Calculated properties

CdSeTeZn in I212121, orthorhombic, external pressure of 8 GPa by HSE → lowest zone-center optical phonon frequency (negative if imaginary) 28.03 1/cm
AgF2Rb in R-3m, rhombohedral by mTASK → average electron effective mass 1.42 m_0
AgLiTe in Pnma, orthorhombic, cell parameters taken from NaLiTe by r²SCAN → average nearest-neighbor distance ⟨dNN⟩ 2.773 angstrom, avg. NN distance at the Ag site (16 neighbors) 3.617 angstrom
NiAgSn in I4/mmm by MACE-MPA-0 (machine-learned potential) → second-order elastic constant C11 108.5 GPa, second-order elastic constant C12 51.03 GPa, second-order elastic constant C13 59.66 GPa, second-order elastic constant C33 142.3 GPa, second-order elastic constant C44 -3.14 GPa
LaPt2TiZn in I-4m2, tetragonal, +0.75% isotropic strain within the (100) plane by SevenNet-l3i5 (machine-learned potential) (remark: without LO-TO splitting) → highest-frequency Γ mode without LO–TO splitting 200 1/cm
Al3Ca3CoCu2Sr3 in Cm, monoclinic, external pressure of 0.5 GPa by r²SCAN+rVV10 → V/N 29.8 Å3/atom
sphalerite-type cadmium(II) telluride, under uniaxial strain of +2% in the [001] direction by GGA-PBEsol → V/N 34.3 Å3/atom; vs expt.: unstrained CdTe (F-43m): volume = 34.01 Å³/atom (diffraction)
CaCuO2 in P4/mmm, -1.5% uniaxial strain along [110] by rMS-RPBEl → V/N 12.1 Å3/atom
aluminum orthoniobate in Cmmm, orthorhombic by GGA-PBEsol (remark: without LO-TO splitting) → highest-frequency Γ mode without LO–TO splitting 819 1/cm
LiLuSTe in P3m1, trigonal by HISS (remark: doubtful) → average electron effective mass 0.62 m_0
boron subphosphide in R-3m, rhombohedral by GGA-PBEsol → heat of formation -0.29 eV/atom; vs expt.: formation enthalpy = -129.7 kJ/mol (298 K, from white phosphorus; uncertainty up to 25 kcal/mol; assumed Debye temperature used, vapour equilibrium)
BrCLaN2 in P21/m, monoclinic, cell parameters taken from LaCN2Cl by r²SCAN50 → calculated energy band gap 7.41 eV